dhcp Pr: calculated and measured properties

C12: expt.: 22.95 GPa (dhcp) | calculated: r2SCAN meta-GGA 24.6 GPa
Volume: expt.: 34.56 Å³/atom (diffraction) | calculated: r2SCAN meta-GGA 36.57 Å³/atom
Young's modulus: expt.: 37.9 GPa; 37.3 GPa (4-layer polytype, CRC handbook value) | calculated: r2SCAN meta-GGA 41 GPa
Longitudinal speed of sound: expt.: 2.639 km/s (293 K); 2.74 km/s; 2660 m/s, or 2.66 km/s (α-La type (dhcp)) | calculated: r2SCAN meta-GGA 2.88 km/s
C11: expt.: 49.4 GPa (single crystal) | calculated: r2SCAN meta-GGA 54.3 GPa
C13: expt.: 14.3 GPa (hexagonal, single crystal, 298 K) | calculated: r2SCAN meta-GGA 16.1 GPa